## TaMo2TiSe8 (#187)
r²SCAN+rVV10 results
mean atomic volume: 21.6 A^3/atom

## orthorhombic L-cysteine (C3H7NO2S)
HSE06+D3(BJ) results
remark: doubtful: it includes the strain energy of another functional's geometry
formation energy from the elements: -0.49 eV atom⁻¹
experimental value: formation enthalpy = -534 kJ/mol

## CsPrS2 (R-3m), at 1 GPa
DFT (PBEsol) results
mean atomic volume: 29.3 A^3/atom

## V5Se2 (#139), +1.5% [100]/[001] shear strain
r²SCAN+D3(BJ) results
average DOS within approximately ±0.2 eV of the Fermi level: 0.846 states/eV per atom
strain energy E_s: -0.163 meV atom⁻¹
τ: -0.051 GPa

## Ru3Fe (#25)
DFT (PBEsol) results
lowest Γ-point phonon frequency excluding acoustic modes (imaginary reported as negative): 143.9 cm⁻¹

## Cu2BaO2 (#141)
HSE06 hybrid DFT results
calculated band gap: 2.68 eV

## Ba4SSe3 (R-3m)
DFT (PBEsol) results
mean atomic volume: 34.2 A^3/atom

## NiCdRbCsF6 (#216), AFM stacking of FM (001) layers
r2SCAN meta-GGA results
total magnetic moment per atom: 0.00 Bohr magnetons per atom

## AlCo7 (#225), under biaxial strain of +1.6% in the (001) plane
DFT (PBEsol) results
average DOS within approximately ±0.2 eV of the Fermi level: 1.358 states/eV per atom
spin polarization ratio near the Fermi energy: -64.96 %
highest spin moment of any atom: 1.552 μB
strain energy E_s: 3.172 meV atom⁻¹
mean in-plane normal stress in the tension-positive convention: 2.804 GPa

## CsRbNa2SeS (Amm2)
DFT (PBEsol) results
remark: doubtful: it relaxed to a cell whose proportions differ from the given one's by over 8%
formation energy from the elements: -1.10 eV atom⁻¹

## Cu2Ni5Ti (#139), under biaxial strain of -1.6% in the (001) plane
MACE-MPA-0 (machine-learned potential) results
mean atomic volume: 11.5 A^3/atom

## paramontroseite VO2 (Pnma), -2.4% biaxial strain in the (010) plane
SOGGA11 results
total magnetic moment per atom: 0.33 Bohr magnetons per atom